First-principles data

r²SCAN+D3(BJ)-ATM predicts that Ti6In2N (P-3m1) has an electronic density of states near the Fermi level (within about 0.4 eV) of 1.017 states/eV per atom.

r²SCAN predicts that neutral Ga on the Ge site (Ga_{Ge}) in Y3RuGa3Ge2 (P31m) (27 atoms/cell) has an average outward breathing displacement of the defect's nearest neighbours of -0.019 angstrom and a maximum host-atom displacement Δr_max of 0.071 angstrom.

MACE-MPA-0 (machine-learned potential) gives Co at the Ga position (Co_{Ga}) in rock-salt gallium monotelluride (Fm-3m) (1 of 16 replaced) (remark: doubtful) a substitutional energy of 0.96 eV.

r²SCAN gives neutral O in an interstitial position (O_{i}) in Ca3YAu4 (Im-3m) (32 atoms/cell) a maximum host-atom displacement Δr_max of 0.533 angstrom.

PBEsol gives the neutral Zn vacancy (V_{Zn}) (site 1 of 2) in MgZn6O7 (R3) (28 atoms/cell) (remark: doubtful: the moment doesn't fit the electron count, so bands are partly filled on this k-mesh) a total spin moment per cell of 1.795 Bohr magnetons and a highest spin moment of any atom of 0.223 Bohr magnetons.

PBEsol gives monoclinic Nb6C5 an electronic density of states near the Fermi level (within about 0.4 eV) of 0.343 states/eV per atom.

HSE06 predicts that the (110) surface of YScIrZn (F-43m) (9.5 Å film) has an electronic density of states near the Fermi level (within about 0.2 eV) of 0.605 states/eV per atom.

PBEsol gives Pt5Al (010) (Cmmm) (slab thickness = 17.5 Å) an electronic density of states near the Fermi level (within about 0.2 eV) of 0.765 states/eV per atom.

r²SCAN predicts that the neutral Al vacancy (V_{Al}) (4-fold site) in NbNi2Al3 (P4/mmm) (24 atoms/cell) has an average outward breathing displacement of the defect's nearest neighbours of -0.030 angstrom and a maximum host-atom displacement Δr_max of 0.048 angstrom.

r²SCAN predicts that the (110) surface of MnAu2Ga (Fm-3m) (4.5 Å film) has an electronic density of states near the Fermi level (within about 0.2 eV) of 0.333 states/eV per atom and a highest spin moment of any atom of 4.513 Bohr magnetons.

PBEsol gives zinc tin trioxide (ZnSnO3) (Pnc2) an orientationally averaged effective hole mass (harmonic average) of 1.545 m₀, a modulus of rigidity (Hill average) of 62.10 GPa, a Young's modulus (Voigt–Reuss–Hill average) of 166.3 GPa, a VRH Poisson's ratio of 0.339 and a longitudinal wave speed cL in a polycrystal of 6.047 km s⁻¹.

rVV10 gives Br at the S position (Br_{S}) (site 3 of 3) in HfZrS3Te (P-3m1) (1 of 18 replaced) a substitutional energy of 0.27 eV.

PBEsol predicts that the (100) surface of HfNbPd (P4/nmm) (8.5 Å film) has an electron work function of 3.76 eV.

r²SCAN predicts that Al at the B position (Al_{B}) in MnB2TiO6 (R-3) (7.14% Al doping) has a total spin moment per cell of 35 Bohr magnetons and a highest spin moment of any atom of 4.384 Bohr magnetons.

r²SCAN gives Ag3ZnIn3 (0001) (P63/mmc) (slab thickness = 6.7 Å) an electron work function of 4.20 eV.

HSEsol gives a (100) slab of americium(III) oxychloride (AmOCl) (P4/nmm) (slab thickness = 7.9 Å) an IP of 5.55 eV.

PBEsol predicts that Sc2AuGa3 (11-20) (P3m1) (slab thickness = 6.5 Å) has a γ_surf of 1.49 J m-2.

HSE06 gives the (001) surface of BaIrO5 (P-1) (13.2 Å film) (remark: doubtful: it includes the strain energy of another functional's geometry) a γ_surf of 0.29 J m-2.

PET-MAD-S 1.6 (machine-learned potential) gives Y4N2Te3 (C2/m) a lowest optical phonon frequency at Γ (imaginary shown as negative) of 48.02 1/cm.

HSE06 gives Hf substituting for Zr (8-fold site) in ZrNiCuAl (P-6m2) (1 in 8) an electronic density of states near the Fermi level (within about 0.4 eV) of 0.436 states/eV per atom.

r²SCAN predicts that neutral Ni on the Co site (Ni_{Co}) in CuCoNiO4 (Imma) (supercell size: 28 atoms, reference: pure elements) (remark: doubtful: the reference from which the result counts may be unsound) has a defect formation enthalpy ΔHf of 0.65 eV.

r²SCAN predicts that AgCuIn2S4 (100) (I-42m) (slab thickness = 5.6 Å) has an average nearest-neighbor distance of 2.319 angstrom, a vertical distance between the film's topmost and bottommost nuclei of 6.513 angstrom and a shortest interatomic distance of 2.126 angstrom.

PBEsol predicts that AgPSe (Pnma) has an E_f of -0.03 eV per atom.

r²SCAN gives TaW3Si8 (C2/m) a lattice parameter a of 9.108 angstrom, a b-axis lattice constant of 9.129 angstrom, a lattice parameter c of 4.553 angstrom, a volumetric mass density of 9.680 g/cm3, an average nearest-neighbor distance of 2.617 angstrom and a ∠(a, c) of the conventional cell of 119.8 degrees.

SevenNet-0 (machine-learned potential) predicts that Au5CuNi3 (Fmm2) (remark: doubtful: it relaxed to a cell whose proportions differ from the given one's by over 8%) has a bulk modulus B0 of 148 GPa.

PBEsol gives ZrIn2Ga (100) (I4/mmm) (slab thickness = 4.1 Å) an electron work function of 3.97 eV.

PBEsol gives Eu2O3 (C2/m) an electronic density of states near the Fermi level (within about 0.4 eV) of 1.925 states/eV per atom, a spin polarisation in the vicinity of the Fermi level of 100 % and a highest spin moment of any atom of 6.090 Bohr magnetons.

PET-OMat-S (machine-learned potential) gives a neutral Zn-on-Hg antisite (site 2 of 2) in Cd5Hg2ZnS8 (Cm) (48-atom cell, from the pure elements) a defect formation enthalpy ΔHf of -1.28 eV.

SevenNet-0 (machine-learned potential) gives I at the Te position (I_{Te}) in Y5Ni2Te (Fmmm) (1 of 4 replaced) a substitutional energy of 1.12 eV.

HSE06 gives CsCuS (100) (Cmcm) (slab thickness = 7.9 Å) a γ_surf of 0.28 J m-2.

HSE06 gives the neutral Cs vacancy (V_{Cs}) in CsRbAgSb (P21/m) (supercell size: 32 atoms, reference: pure elements) (remark: doubtful: it includes the strain energy of another functional's geometry) a defect formation enthalpy ΔHf of 1.60 eV.

DD-r²SCANH gives I at the S position (I_{S}) (site 2 of 3) in Sr2SiS4 (P21/m) (1 of 16 replaced) (remark: doubtful) a computed widest DOS gap near the Fermi level EF of 2.445 eV. Experiment gives undoped Sr2SiS4 (monoclinic P21/m) a band gap of 4.35 eV (powder, diffuse reflectance).